monoclinic La2O7Ti2 (C2/m) by PET-OMAD-S (machine-learned potential) (remark: doubtful: it relaxed to a cell whose proportions differ from the given one's by over 8%) -> Hill-averaged shear modulus GH 32.08 GPa, Young's modulus E in the Hill approximation 86.37 GPa, Poisson's ratio (Voigt–Reuss–Hill average) 0.346, isotropic aggregate VP 5.592 km s⁻¹, polycrystalline shear wave velocity 2.711 km s⁻¹, Debye characteristic temperature from elastic data 354.2 K
cubic Mo6NiRh (Pm-3) by MACE-MPA-0 (machine-learned potential) -> Hill-averaged shear modulus GH 86.00 GPa, Young's modulus E in the Hill approximation 234.0 GPa, elastic constant C11 444.1 GPa, elastic constant C12 197.1 GPa, elastic constant C44 67.26 GPa, Poisson's ratio (Voigt–Reuss–Hill average) 0.360
monoclinic O4Rb4Ru (C2/m) by PBEsol -> Hill-averaged shear modulus GH 14.58 GPa, Young's modulus E in the Hill approximation 37.44 GPa, largest local spin magnetic moment μ_spin 1.028 μB, Poisson's ratio (Voigt–Reuss–Hill average) 0.284, isotropic aggregate VP 3.283 km s⁻¹, polycrystalline shear wave velocity 1.803 km s⁻¹
cubic YZn4Zr (F-43m) by PET-MAD-S 1.6 (machine-learned potential) -> Hill-averaged shear modulus GH 52.42 GPa, Young's modulus E in the Hill approximation 130.2 GPa, elastic constant C11 154.1 GPa, elastic constant C12 48.89 GPa, elastic constant C44 52.30 GPa, Poisson's ratio (Voigt–Reuss–Hill average) 0.242
tetragonal CuInSe2 (P-4m2) by PET-OMAD-S (machine-learned potential) -> Hill-averaged shear modulus GH 20.52 GPa, Young's modulus E in the Hill approximation 55.28 GPa, elastic constant C11 97.01 GPa, elastic constant C12 33.36 GPa, elastic constant C13 52.03 GPa, elastic constant C33 74.18 GPa; vs lab value: CuInSe2 (I-42d): shear modulus 21.81 GPa (polycrystal, 295 K, from pulse-echo speeds of sound); CuInSe2 (chalcopyrite, I-42d): Young's modulus 68.8 GPa (ultrasound)
cubic AlCoIrNb (F-43m) by HSE06 -> Hill-averaged shear modulus GH 103.9 GPa, Young's modulus E in the Hill approximation 269.9 GPa, elastic constant C11 307.9 GPa, elastic constant C12 180.9 GPa, elastic constant C44 144.6 GPa, largest local spin magnetic moment μ_spin 1.868 μB
trigonal ordered ZnSe0.5Te0.5 (P3m1) by MACE-MPA-0+D3(BJ) (machine-learned potential) -> Hill-averaged shear modulus GH 20.25 GPa, Young's modulus E in the Hill approximation 54.04 GPa, elastic constant C11 84.50 GPa, elastic constant C12 45.45 GPa, elastic constant C13 31.50 GPa, elastic constant C33 103.9 GPa
tetragonal ordered Hf2.5Zr0.5Rh2Cu (I4/mmm) by PET-MAD-S 1.6 (machine-learned potential) -> Hill-averaged shear modulus GH 29.19 GPa, Young's modulus E in the Hill approximation 81.92 GPa, maximum zone-centre vibrational frequency of the computational cell 173.5 cm^-1, mixing enthalpy with respect to P4/mmm Hf3Rh2Cu and P4/mmm Zr3Rh2Cu 4.929 meV/atom, Poisson's ratio (Voigt–Reuss–Hill average) 0.403, isotropic aggregate VP 3.836 km s⁻¹
orthorhombic O4SiZn2 (Cmmm) by MACE-MPA-0 (machine-learned potential) -> Hill-averaged shear modulus GH 48.46 GPa, Young's modulus E in the Hill approximation 132.3 GPa, Poisson's ratio (Voigt–Reuss–Hill average) 0.365, isotropic aggregate VP 6.593 km s⁻¹, polycrystalline shear wave velocity 3.036 km s⁻¹, Debye characteristic temperature from elastic data 471.9 K; vs lab value: O4SiZn2 (willemite, R-3): Debye temperature 815 K (298 K, calorimetric, effective value from heat capacity at room temperature)
tetragonal HgInY3Zn (I4/mmm) by PET-OMat-S (machine-learned potential) -> Hill-averaged shear modulus GH 24.78 GPa, Young's modulus E in the Hill approximation 65.22 GPa, maximum zone-centre vibrational frequency of the computational cell 171.2 cm^-1, mixing enthalpy with respect to P4/mmm Y3Zn2In and P4/mmm Y3Hg2In 14.28 meV/atom, Poisson's ratio (Voigt–Reuss–Hill average) 0.316, isotropic aggregate VP 3.601 km s⁻¹
orthorhombic Ag2GeHgS2Se2 (Fmm2) by PET-OMat-S (machine-learned potential) -> Hill-averaged shear modulus GH 15.42 GPa, Young's modulus E in the Hill approximation 41.70 GPa, Poisson's ratio (Voigt–Reuss–Hill average) 0.353, isotropic aggregate VP 3.429 km s⁻¹, polycrystalline shear wave velocity 1.636 km s⁻¹, Debye characteristic temperature from elastic data 185.8 K
hexagonal C2SiTi4Zn (P-6m2) by PET-OMat-S (machine-learned potential) -> Hill-averaged shear modulus GH 86.15 GPa, Young's modulus E in the Hill approximation 213.3 GPa, elastic constant C11 271.6 GPa, elastic constant C12 86.05 GPa, elastic constant C13 63.22 GPa, elastic constant C33 254.5 GPa
orthorhombic ordered CsCl0.2I0.8 (Immm) by PET-MAD-S 1.6 (machine-learned potential) -> Hill-averaged shear modulus GH 5.07 GPa, Young's modulus E in the Hill approximation 12.85 GPa, Poisson's ratio (Voigt–Reuss–Hill average) 0.268, isotropic aggregate VP 2.092 km s⁻¹, polycrystalline shear wave velocity 1.178 km s⁻¹, Debye characteristic temperature from elastic data 102.7 K
tetragonal AlNi2Sc (P4/mmm) by PET-OMat-S (machine-learned potential) -> Hill-averaged shear modulus GH 45.36 GPa, Young's modulus E in the Hill approximation 121.4 GPa, elastic constant C11 146.8 GPa, elastic constant C12 106.3 GPa, elastic constant C13 113.8 GPa, elastic constant C33 175.3 GPa
monoclinic AsGa2In2N3 (Pm) by PET-OMAD-S (machine-learned potential) -> Hill-averaged shear modulus GH 48.12 GPa, Young's modulus E in the Hill approximation 126.3 GPa, maximum zone-centre vibrational frequency of the computational cell 560.8 cm^-1, Poisson's ratio (Voigt–Reuss–Hill average) 0.312, hardness (Vickers, empirical estimate) 7.266 GPa, isotropic aggregate VP 5.243 km s⁻¹
orthorhombic PtSiZr (Pnma) by PBEsol -> Hill-averaged shear modulus GH 110.6 GPa, Young's modulus E in the Hill approximation 280.1 GPa, Poisson's ratio (Voigt–Reuss–Hill average) 0.267, isotropic aggregate VP 5.665 km s⁻¹, polycrystalline shear wave velocity 3.195 km s⁻¹, Debye characteristic temperature from elastic data 419.4 K
cubic P4ScY3 (Pm-3m) by PBEsol -> Hill-averaged shear modulus GH 63.03 GPa, Young's modulus E in the Hill approximation 154.4 GPa, maximum zone-centre vibrational frequency of the computational cell 308.7 cm^-1, mixing enthalpy with respect to Fm-3m ScP and Fm-3m YP 36.34 meV/atom, Poisson's ratio (Voigt–Reuss–Hill average) 0.225, isotropic aggregate VP 6.432 km s⁻¹
tetragonal CLa2 (P4/mmm) by SevenNet-0 (machine-learned potential) -> Hill-averaged shear modulus GH 25.57 GPa, Young's modulus E in the Hill approximation 67.01 GPa, elastic constant C11 97.48 GPa, elastic constant C12 48.51 GPa, elastic constant C13 25.01 GPa, elastic constant C33 139.4 GPa
trigonal CGeSi10 (P3m1) by SOGGA -> Hill-averaged shear modulus GH 54.94 GPa, Young's modulus E in the Hill approximation 138.9 GPa, elastic constant C11 164.0 GPa, elastic constant C12 64.68 GPa, elastic constant C13 52.42 GPa, elastic constant C33 222.0 GPa
orthorhombic ordered In0.5Ga0.5Sb (Pmc2_1) by PBEsol -> Hill-averaged shear modulus GH 23.81 GPa, Young's modulus E in the Hill approximation 61.00 GPa, Poisson's ratio (Voigt–Reuss–Hill average) 0.281, hardness (Vickers, empirical estimate) 3.595 GPa, isotropic aggregate VP 3.721 km s⁻¹, polycrystalline shear wave velocity 2.053 km s⁻¹
triclinic BrCdI5KSb (P1) by PBEsol -> Hill-averaged shear modulus GH 4.16 GPa, Young's modulus E in the Hill approximation 11.01 GPa, Poisson's ratio (Voigt–Reuss–Hill average) 0.323, isotropic aggregate VP 1.897 km s⁻¹, polycrystalline shear wave velocity 0.971 km s⁻¹
ScCo2Ag (P4/mmm) by MACE-MPA-0 (machine-learned potential) -> Hill-averaged shear modulus GH 49.09 GPa, Young's modulus E in the Hill approximation 130.7 GPa, elastic constant C11 179.8 GPa, elastic constant C12 97.58 GPa, elastic constant C13 115.3 GPa, elastic constant C33 146.2 GPa
MgTa2O6 (C2/m) by MACE-MPA-0 (machine-learned potential) -> Hill-averaged shear modulus GH 50.06 GPa, Young's modulus E in the Hill approximation 129.9 GPa, Poisson's ratio (Voigt–Reuss–Hill average) 0.297, isotropic aggregate VP 4.994 km s⁻¹, polycrystalline shear wave velocity 2.681 km s⁻¹, Debye characteristic temperature from elastic data 381.3 K
ZrGaZn2 (I4/mmm) by PET-OMAD-S (machine-learned potential) -> Hill-averaged shear modulus GH 25.83 GPa, Young's modulus E in the Hill approximation 70.94 GPa, elastic constant C11 140.8 GPa, elastic constant C12 88.17 GPa, elastic constant C13 79.91 GPa, elastic constant C33 93.41 GPa
orthorhombic Ca2MgS3 (Immm) by MACE-MPA-0 (machine-learned potential) -> Hill-averaged shear modulus GH 40.04 GPa, Young's modulus E in the Hill approximation 98.27 GPa, Poisson's ratio (Voigt–Reuss–Hill average) 0.227, isotropic aggregate VP 6.634 km s⁻¹, polycrystalline shear wave velocity 3.942 km s⁻¹, Debye characteristic temperature from elastic data 467.0 K
rhombohedral Au3Mo (R-3m) by MACE-MPA-0 (machine-learned potential) -> Hill-averaged shear modulus GH 23.33 GPa, Young's modulus E in the Hill approximation 66.54 GPa, elastic constant C11 197.9 GPa, elastic constant C12 160.6 GPa, elastic constant C13 109.4 GPa, elastic constant C33 199.8 GPa
Ti4SeS (P-6m2) by PBEsol -> Hill-averaged shear modulus GH 74.54 GPa, Young's modulus E in the Hill approximation 187.7 GPa, elastic constant C11 192.8 GPa, elastic constant C12 81.06 GPa, elastic constant C13 89.13 GPa, elastic constant C33 281.3 GPa
Pb2C (I-4m2) by MACE-MPA-0 (machine-learned potential) (remark: doubtful: the cell is unstable against strain in DFT) -> Hill-averaged shear modulus GH 6.50 GPa, Young's modulus E in the Hill approximation 18.37 GPa, elastic constant C11 67.33 GPa, elastic constant C12 16.42 GPa, elastic constant C13 26.28 GPa, elastic constant C33 49.07 GPa
Hf4AlAsN2 (P-6m2) by PET-MAD-S 1.6 (machine-learned potential) -> Hill-averaged shear modulus GH 114.7 GPa, Young's modulus E in the Hill approximation 276.1 GPa, elastic constant C11 277.9 GPa, elastic constant C12 62.48 GPa, elastic constant C13 107.7 GPa, elastic constant C33 290.6 GPa
rhombohedral AgI6LiPb2 (R3) by PBEsol -> Hill-averaged shear modulus GH 6.27 GPa, Young's modulus E in the Hill approximation 17.18 GPa, elastic constant C11 29.92 GPa, elastic constant C12 18.71 GPa, elastic constant C13 18.08 GPa
orthorhombic Ag2Co3PtSc2 (Fmmm) by PET-OMat-S (machine-learned potential) -> Hill-averaged shear modulus GH 59.06 GPa, Young's modulus E in the Hill approximation 153.3 GPa, maximum zone-centre vibrational frequency of the computational cell 270.1 cm^-1, Poisson's ratio (Voigt–Reuss–Hill average) 0.297, isotropic aggregate VP 4.700 km s⁻¹, polycrystalline shear wave velocity 2.524 km s⁻¹
Hg2Zn4Se3Te3 (P3m1) by PBEsol -> Hill-averaged shear modulus GH 19.93 GPa, Young's modulus E in the Hill approximation 52.96 GPa, elastic constant C11 80.34 GPa, elastic constant C12 37.10 GPa, elastic constant C13 33.93 GPa, elastic constant C33 94.48 GPa